Simulation summary

Formula  Symmetry  System  Functional  Remark  Result  observed
Ta2O5  Pnma, #62  -  HSE  -  calculated smallest direct gap 4.253 eV; median energy of the optical transitions 9.037 eV  Ta2O5 (Amm2): band gap 4.0 eV (powder, diffuse reflectance)
Zr3Nb2C4  C2/m  on the lattice of Ti3Nb2C4  MS-B86bl  -  density of states within about 0.2 eV of the Fermi level 0.298 states/eV per atom  -
Ag4AlSnSb2  P-4m2  -  r²SCAN  -  density of states within about 0.2 eV of the Fermi level 0.284 states/eV per atom  -
CBrN  I4mm  at 4 GPa  HSE06+D3  without LO-TO splitting  highest zone-center phonon frequency 2341 cm-1  CBrN (Pmmn) at ambient pressure: highest zone-centre phonon 2190 cm⁻¹ (polycrystal, 78 K, Raman)
Sb2Al2NAs3  P-4m2, #115  -  TM  -  formation energy 0.16 eV/atom  -
Mg2SiO4  P-3m1  -2.4% biaxial strain in the (0001) plane  HSE  -  lattice constant a 5.799 Å; lattice constant c 4.817 Å; density 3.331 g/cm³; mean distance to the nearest neighbour 1.756 Å; shortest distance from Si to its first shell of neighbours 1.613 Å; longest distance from Si to its first shell of neighbours 1.648 Å  unstrained Mg2SiO4 (forsterite, Pnma): density 3.22 g/cm³ (theoretical density)
Si5C2Ge3  R3m  +4.5% shear strain between [11-20] and [1-100]  r²SCAN  -  mean distance to the nearest neighbour 2.089 Å; shortest distance from C to its first shell of neighbours 1.901 Å; longest distance from C to its first shell of neighbours 2.207 Å  -
Y4Hf3Zr3O18  Cm  at 5 GPa  DD-r2SCANH  -  calculated smallest direct gap 5.327 eV  -
Li2AgAsSeS3  Cm, #8  -  PBEsol+D3(BJ)  -  calculated band gap 1.12 eV  -
FeCoNi2  I4/mmm, #139  +2.4% (001) biaxial strain  optPBE-vdW  -  volume 11.4 Å³/atom  -
Ni2AuIn2  P3m1, #156  P = 8 GPa  r²SCAN  -  change in volume -5.451 %  -
CuAlOSe  P4/nmm  at 2 GPa  r2SCAN+rVV10  -  volume 13.2 Å³/atom  -
Ti2PtAl3  R-3m, #166  -  MACE-MPA-0 (machine-learned potential)  -  elastic constant C44 91.50 GPa; Poisson's ratio (Hill average) 0.267; longitudinal speed of sound in a polycrystal 6.351 km/s; transverse speed of sound in a polycrystal 3.581 km/s; elastic Debye temperature 475.2 K  -
Ta5VCr2  I4/mmm  +3% biaxial strain in the (110) plane  HSE  -  density of states within about 0.2 eV of the Fermi level 0.845 states/eV per atom; energy relative to the unstrained cell 26.97 meV/atom; mean in-plane stress, positive in tension 9.575 GPa  -
GeSnC  Imma, #74  -  PET-OMat-S (machine-learned potential)  -  energy relative to the I41md order -163.2 meV/atom  -
Ti2WMoCo8  P3m1  -  GGA-PBEsol  -  elastic constant C13 153.2 GPa; elastic constant C33 419.4 GPa; elastic constant C44 87.59 GPa; largest spin moment on one atom 0.791 μB; Poisson's ratio (Hill average) 0.300; longitudinal speed of sound in a polycrystal 6.274 km/s  -
CrFe3Te4  P-43m, #215  -  LDA  -  density of states within about 0.2 eV of the Fermi level 1.506 states/eV per atom; spin polarisation near the Fermi level -42.43 %; largest spin moment on one atom 2.446 μB  -
Zr3TiSb4  P3m1  -  GGA-PBEsol  -  density of states within about 0.4 eV of the Fermi level 0.536 states/eV per atom  -
Cd3Al2O6  R3m, #160  -  LDA  doubtful: it includes the strain energy of another functional's geometry  formation energy -1.93 eV/atom  -
Cr3C2  P4/mbm, #127  +1.5% (110) biaxial strain  GGA-PBEsol  -  volume 8.4 Å³/atom  unstrained Cr3C2 (Pnma): volume 8.98 Å³/atom (diffraction)
Ta4Pd3Au  Pm  -  HSE  -  formation energy -0.19 eV/atom  -
Pb5SnS6  P2/m, #10  P = 1.5 GPa  GGA-PBEsol  -  volume 24.7 Å³/atom  -
Pt7Ni5  Pmm2, #25  -2% (010) biaxial strain  GGA-PBEsol  -  density of states within about 0.4 eV of the Fermi level 1.441 states/eV per atom; spin polarisation near the Fermi level -36.77 %; largest spin moment on one atom 0.796 μB; energy relative to the unstrained cell 11.48 meV/atom; mean in-plane stress, positive in tension -6.545 GPa  -
BaMg5Ga2  Immm  -  MGGAC  -  density of states within about 0.2 eV of the Fermi level 0.386 states/eV per atom  -
CuTeAsSe  R3m  -  PET-MAD-S 1.6 (machine-learned potential)  -  volume 26.0 Å³/atom  -
MgO10  P4/mmm, #123  -  vdW-DF-C09  -  lowest optical phonon at the zone centre (negative if imaginary) -264.9 cm⁻¹  -
ErSb2O4Cl  P4/mmm, #123  -  TASK  -  net magnetic moment 0.38 μB/atom  -
PdSeBr  C2/m  -  r2SCAN+rVV10  -  density 6.063 g/cm³; mean distance to the nearest neighbour 2.442 Å; lattice constant a 13.38 Å; lattice constant b 3.534 Å; lattice constant c 7.314 Å; β of the conventional cell 122.8 °  -
Pb2Ta2O7  C2/m  -  WC  -  calculated smallest direct gap 3.124 eV  -
TaWN2  P-6m2, #187  -3.6% (0001) biaxial strain  r²SCAN  without LO-TO splitting  highest zone-center phonon frequency 554 cm-1  -
PbCdSe2  P3m1, #156  -  LDA  -  volume 31.8 Å³/atom  -
Pt2Au3  R-3m, #166  P = 2 GPa  GGA-PBEsol  -  density of states within about 0.2 eV of the Fermi level 0.447 states/eV per atom  -